Simulation summary

β-chromium phosphate, -3% equibiaxial strain in (001)
functional: MACE-MPA-0 (machine-learned potential)
remark: not the ground state
E_strained − E_unstrained: 18.70 meV per atom
average in-plane normal stress (+ tensile, − compressive): -9.535 GPa

MnFePd₆ (P4/mmm, No. 123), same cell size and shape as MnFeNi₆
functional: optB86b-vdW
magnetic moment: 0.99 μB per atom

Na₃Li₃CdBr₈ (C2/m, No. 12), -1.5% equibiaxial strain in (100)
functional: PBEsol
E_strained − E_unstrained: 1.462 meV per atom
average in-plane normal stress (+ tensile, − compressive): -0.646 GPa

silicon (Si)
functional: WC
average volume per atom: 20.1 A^3/atom
observed: volume = 20.02 Å³/atom (298 K, diffraction)

ordered WVGe₁.₅Si₂.₅ (Pm, No. 6)
functional: LDA
density of states N(E) averaged over approximately EF ± 0.4 eV: 0.328 states/eV per atom

YCuS2O8 (Amm2)
functional: LDA
remark: doubtful
harmonic average of the effective mass of holes over crystal directions: 2.748 m_0

ScNbGe₂ (Amm2, No. 38)
functional: PET-OMat-S (machine-learned potential)
G_Hill: 35.91 GPa
Young's modulus E in the Hill approximation: 97.06 GPa
isotropic Poisson ratio (VRH): 0.351
polycrystalline longitudinal elastic wave velocity vl: 4.928 km/s
S-wave velocity of the polycrystalline material: 2.359 km/s
θD^el: 300.2 K

copper(II) chloride (CuCl₂) (Fm3̄m, No. 225)
functional: GFN1-xTB (tight binding)
density of states N(E) averaged over approximately EF ± 0.2 eV: 2.676 states/eV per atom
Fermi-surface average of vF: 0.670 10⁵ m/s
energy relative to the P4/mmm phase: 115.6 meV per atom

RhNi (R3̄m, No. 166), same cell size and shape as CoNi
functional: r²SCAN
density of states N(E) averaged over approximately EF ± 0.2 eV: 1.062 states/eV per atom
Fermi-surface average of vF: 4.400 10⁵ m/s
spin polarisation near the Fermi level: -28.02 %
largest local magnetic moment (spin contribution): 0.786 μB

HfSnS4 (P-3m1), +1.6% uniaxial strain along [11-20], other dimensions held
functional: HSE06@PBE
theoretical energy band gap: 1.90 eV

tetragonal rutile tin dioxide, under 5 GPa pressure
functional: PBEsol
c33: 431.9 GPa
c44: 92.77 GPa
observed: SnO2 (P42/mnm) at ambient pressure: C44 = 103.1 GPa (single crystal, 300 K); SnO2 (cassiterite (rutile structure), P42/mnm) at ambient pressure: C33 = 449.6 GPa (298 K)

cuprite cuprous oxide
functional: PBE
remark: without LO-TO splitting
highest phonon wavenumber at q = 0 (without LO–TO splitting): 609 1/cm
observed: highest zone-centre phonon = 605 cm⁻¹ (cuprite, single crystal, infrared reflectance with Kramers-Kronig transformation)